DFT results

We ran PBEsol on MgCd$_4$Se$_2$Te$_3$ (11$\bar{2}$0) [R3m] (t$_{film}$ = 4.5 Å) and found that its calculated smallest direct gap is 2.072 eV.
We ran HSE06+D3(BJ) on a two-dimensional structure of GeP [R$\bar{3}$m] (1-layer-thick film) and found that its calculated smallest direct gap is 2.965 eV. Experimentally, bulk GeP (C2/m) has a band gap of 0.9 eV.
We ran HSE06 on Li$_3$AcBi$_2$ (11$\bar{2}$0) [P$\bar{3}$m1] (t$_{film}$ = 4.8 Å) and found that its calculated smallest direct gap is 1.525 eV.
When the (110) surface of alpha-Rb2Te [Pnma] (9.4 Å film) is calculated with HSE12s+SOC, the calculated smallest direct gap is 2.018 eV.